Compound & Symmetry & System & Method & Remark & Result & experiment \\
\hline
Sr$_3$CaS$_4$ & P4/mmm & +3% biaxial strain parallel to (100) & CHGNet 0.3.0 (machine-learned potential) & - & average volume per atom 27.7 Å³/atom & - \\
AlZn$_2$Mo & P4/mmm & - & PET-OMAD-S (machine-learned potential) & - & average volume per atom 14.0 Å³/atom & - \\
Al$_2$Se$_5$ & C2/m & - & optB88-vdW & - & reciprocal of the direction-averaged inverse hole effective mass 0.828 m_e & - \\
Ga$_2$Na$_2$S$_3$Se & P3m1 & at 3 GPa & optB88-vdW & - & calculated bandgap 0.00 eV & - \\
BiGaS$_4$ & Cmmm & - & PBEsol+D3(BJ) & - & lowest optical phonon frequency at Γ (imaginary shown as negative) -98.79 1/cm & - \\
Ta3ZrC4 & Pmmm & - & HSE06 & - & near-Fermi-level density of states (DOS, window half-width ≈ 0.2 eV) 0.266 states/eV per atom; Voigt–Reuss–Hill shear modulus 234.2 GPa; Young's modulus E in the Hill approximation 565.1 GPa; Poisson's ratio ν$_H$ in the Hill approximation 0.207; isotropic aggregate V$_P$ 7.143 km s⁻¹; aggregate shear-wave velocity V$_S$ 4.343 km s⁻¹ & - \\
ZnNiZr$_2$ & P4/mmm & - & SevenNet-0 (machine-learned potential) & without LO-TO splitting & highest-frequency Γ mode without LO–TO splitting 178 1/cm & - \\
D022 Pd$_3$Nb & - & [110], [001] shear strain component = +1.8% & PBEsol & - & lowest optical phonon frequency at Γ (imaginary shown as negative) 151.8 1/cm & - \\
TiCo$_2$Si$_2$ & I4/mmm & - & PBEsol & - & calculated bandgap 0.00 eV & - \\
Ga$_4$AlP$_2$Bi$_3$ & Cm & - & PET-MAD-S 1.6 (machine-learned potential) & - & formation energy from the elements -0.16 eV per atom & - \\
B27-titanium monoboride & - & - & PBEsol+DMFT & - & largest persistent d-electron local moment in the paramagnet 0.099 Bohr magnetons; largest instantaneous d-shell magnetic moment 1.576 Bohr magnetons; quasiparticle mass enhancement 1.143 & - \\
Ir$_2$LaBaGe$_6$ & Amm2 & - & optPBE-vdW & - & calculated bandgap 0.00 eV & - \\
NaHSe (sodium hydrogen selenide) & R$\bar{3}$m & - & LDA & - & m$_e$* 0.32 m_e & - \\
Bi$_4$Se$_4$I$_3$Cl & Cm & - & DD-r2SCANH & - & calculated bandgap 2.02 eV & - \\
Al$_3$Ga$_3$P$_2$As$_4$ & P3m1 & - & r2SCAN & - & reciprocal of the direction-averaged inverse hole effective mass 0.250 m_e & - \\
Nb2Si & I4/mcm & on the lattice of Mo2Si & r2SCAN & - & average nearest-neighbor distance ⟨d$_{NN}$⟩ 2.515 Å; mean distance d$_{avg}$ of the 15 nearest atoms from the Nb site 2.912 Å & - \\
AlNb$_4$SiN$_2$ & P$\bar{6}$m2 & - & PET-MAD-S 1.6 (machine-learned potential) & - & Voigt–Reuss–Hill shear modulus 103.4 GPa; Young's modulus E in the Hill approximation 264.1 GPa; c$_{11}$ 302.1 GPa; c$_{12}$ 124.1 GPa; c$_{13}$ 156.7 GPa; c$_{33}$ 307.2 GPa & - \\
ZnNaKTe$_2$ & I$\bar{4}$m2 & - & LDA & - & average volume per atom 28.6 Å³/atom & - \\
SrTa$_2$O$_6$ (strontium metatantalate) & C2/m & - & r2SCAN & - & mean distance d$_{avg}$ of the 6 nearest atoms from the Sr site 2.514 Å & - \\
Sn$_2$Nb & I4/mcm & - & PET-MAD-S 1.6 (machine-learned potential) & without LO-TO splitting & highest-frequency Γ mode without LO–TO splitting 243 1/cm & - \\
BaSrAu2Ga2Sn4 & Amm2 & - & PET-OMat-S (machine-learned potential) & - & Voigt–Reuss–Hill shear modulus 17.78 GPa; Young's modulus E in the Hill approximation 47.78 GPa; Poisson's ratio ν$_H$ in the Hill approximation 0.344; isotropic aggregate V$_P$ 3.113 km s⁻¹; aggregate shear-wave velocity V$_S$ 1.518 km s⁻¹; Θ$_D$ (elastic) 170.2 K & - \\
Ba$_3$BPO$_3$ & P6$_3$/mmc & - & r2SCAN & doubtful: two programs disagree under PBEsol & lattice thermal conductivity κ$_L$ along c at 300 K 1.565 W/(m K); direction-averaged lattice contribution to the thermal conductivity at 300 K with every element isotopically pure 1.750 W/(m K) & - \\
SiC (silicon carbide) & P3m1 & (11$\bar{2}$0) plane strained biaxially by +3%, remaining dimensions unchanged & r2SCAN & without LO-TO splitting & highest-frequency Γ mode without LO–TO splitting 874 1/cm & unstrained SiC (3-layer polytype, F-43m): highest zone-centre phonon = 795 cm⁻¹ (Raman) \\
AlZnAsO & Pca2$_1$ & - & SevenNet-l3i5 (machine-learned potential) & - & average volume per atom 17.1 Å³/atom & - \\